Simulation summary

crystal  space group  system  functional  result  experiment
OsFeO4  Cmmm  -  r²SCAN  cell volume per atom 10.6 A^3/atom  -
ordered Rb0.25K0.5Li0.25Ge0.75Si0.25  Pnma  -  HSE  computed band gap 1.91 eV  -
FeMgCaTe3  P2_1/m  -  r²SCAN  computed smallest direct gap 0.06 eV  -
MnNbSi  Pnma  (111) face  r²SCAN  surface formation energy 2.50 J m-2  -
Sn3PtTa2  P-4m2  -  r²SCAN  magnetization M 0.00 μB per atom  -
Al15Fe32V16Si  Im-3m  -  r²SCAN  computed band gap 0.00 eV  -
manganese(II) molybdate  Pnma  -  r²SCAN  max. atomic moment 4.05 Bohr magnetons; net magnetization 0.00 T; min(E_non-FM) − EFM -21 meV per magnetic atom  -
ScAlZrSe5  P3m1  -  r2SCAN+rVV10  cell volume per atom 25.0 A^3/atom  -
ordered NiHf0.5Zr0.5S3  C2/m  without spin polarization  r2SCAN+rVV10  ρ 4.74 g/cm^3; cohesive energy 5.18 eV per atom; total DOS at the Fermi energy 0.612 per eV per atom  -
TcMoP2  Pmn2_1  -  r²SCAN  ρ 7.56 g/cm^3; energy relative to competing phases 80 meV/atom; cohesive energy 5.25 eV per atom; total DOS at the Fermi energy 0.75 per eV per atom  -
MnRhO2(SeO3)  P-1  -  r2SCAN+U+rVV10  max. atomic moment 3.34 Bohr magnetons; net magnetization 0.00 T; min(E_non-FM) − EFM -11 meV per magnetic atom  -
Cu2Ni3W  P-3m1  -  r²SCAN  ρ 11.57 g/cm^3; energy relative to competing phases 191 meV/atom; cohesive energy 4.81 eV per atom; total DOS at the Fermi energy 0.91 per eV per atom  -
Pd5B  P2_1/c  -  r²SCAN  compression modulus 173 GPa  -
BiB4N4  R-3m  -  vdW-DF3-opt2  cell volume per atom 13.1 A^3/atom  -
Os2Tc5Re2Ge  Amm2  -  r²SCAN  ρ 15.33 g/cm^3; energy relative to competing phases 47 meV/atom; cohesive energy 6.69 eV per atom; total DOS at the Fermi energy 0.68 per eV per atom  -
Fe7Nb3Zr2  P-3m1  (0001) face  GGA-PBEsol  surface formation energy 2.79 J m-2  -
AlNiSb  P-3m1  -  r2SCAN+rVV10  ρ 6.21 g/cm^3; energy relative to competing phases 38 meV/atom; cohesive energy 4.22 eV per atom; total DOS at the Fermi energy 0.29 per eV per atom  -
Na2Si2O5·10H2O  C2  -  r2SCAN+rVV10  heat of formation -1.44 eV per atom  -
Nb3N4  Cmcm  -  r²SCAN  ρ 6.92 g/cm^3; energy relative to competing phases 16 meV/atom; cohesive energy 6.69 eV per atom; total DOS at the Fermi energy 0.22 per eV per atom  -
NiTi2B3  R-3m  -  derived from the RPA on formation and cohesion (on r2SCAN's orbitals)  heat released on formation per unit weight in the random phase approximation 2.301 kJ/g  -
Ga8C  P-1  -  r²SCAN  heat of formation 0.04 eV per atom  -
Ga2MnSi3  C2/m  -  r²SCAN  heat of formation -0.05 eV per atom  -
Fe2Ti2C  Fd-3m  -  r²SCAN  max. atomic moment 2.70 Bohr magnetons; net magnetization 0.75 T; unsigned degree of spin polarisation at EF 40 %; min(E_non-FM) − EFM 208 meV per magnetic atom  -
Au2HgAs2  Cmcm  -  r2SCAN+rVV10  compression modulus 63 GPa  -
Cu3Co2Y  Cmmm  -  GGA-PBEsol  elastic shear modulus 65 GPa; modulus of elasticity in tension 170 GPa  -
Mg4Y2C3Se  P2_1/c  -  r2SCAN+rVV10  magnetization M 0.00 μB per atom  -
AlSmSF4  C2/m  -  r2SCAN+rVV10  heat of formation -3.53 eV per atom  -
orthorhombic argentic fluoride  -  -  r²SCAN  heat of formation -1.34 eV per atom  formation enthalpy = -360.1 kJ/mol (at 298 K, from a thermochemical table)
Ta2Fe3Co  R-3m  double counting: fixed, kelvin: 600  r2SCAN+DMFT at 600 K with a fixed double counting  relative DMFT spectral weight of the magnetic ions at the poorer gap edge (taken as 0 for no gap or a gap set by a wide band) 0.00 %  -
WAl2O6  Pbcn  -  r²SCAN  elastic shear modulus 131 GPa; modulus of elasticity in tension 333 GPa  -
Mg2Ga2O3  Pm  -  r²SCAN  ρ 4.89 g/cm^3; energy relative to competing phases 68 meV/atom; cohesive energy 4.66 eV per atom; total DOS at the Fermi energy 0.07 per eV per atom  -
V2TaZrSe6  C2/m  -  r2SCAN+rVV10  heat of formation -0.89 eV per atom  -